Simulation summary

When unstrained MgF2 (P42/mnm) is measured, the optical gap is 11.8 eV (single crystal, approximate one-photon absorption edge). HSE06@PBE gives rutile MgF2 (P42/mnm) (-3% uniaxial strain along [100]) a computed lowest direct band-gap energy E_dir of 9.391 eV.
When GaN (wurtzite, P63mc) is measured, the band gap is 3.4 eV (optical). PBE+D3(BJ) predicts that 4H-gallium mononitride (P63mc before relaxation) has a computed lowest direct band-gap energy E_dir of 1.257 eV.
In the lab, AlP (F-43m) shows a smallest direct gap of 3.6 eV (298 K). HSE predicts that B3 aluminum monophosphide has a computed lowest direct band-gap energy E_dir of 4.020 eV.
In the lab, unstrained TiO2 (anatase, I41/amd) shows a smallest direct gap of 3.5 eV. GGA-PBE gives orthorhombic titanium(IV) oxide (Pca21, No. 29) (in the unit cell of ZrO2) a computed lowest direct band-gap energy E_dir of 2.114 eV.
AM05 predicts that a sheet of PbZnTe2 (+1% biaxial strain in its plane) has a computed lowest direct band-gap energy E_dir of 1.367 eV.
HSE gives Sr2OI2 (Cmmm) (on the lattice of Ba2OI2) a computed lowest direct band-gap energy E_dir of 3.245 eV.
In the lab, CdS (F-43m) shows a band gap of 2.5 eV (cubic, direct). GW (G₀W₀@PBEsol) gives zinc-blende CdS (F-43m) a computed lowest direct band-gap energy E_dir of 1.885 eV.
HSEsol predicts that orthorhombic BiVSe4 (Cmcm, No. 63) has a computed lowest direct band-gap energy E_dir of 0.970 eV.